Calculated properties

PBE+D3 gives trigonal silicon(IV) oxide (P3₁21, trigonal) (+3.6% biaxial strain in the (0001) plane) a mean atomic volume of 13 Å³ per atom. Measurements on unstrained SiO2 (P3121) find a volume of 12.58 Å³/atom (diffraction).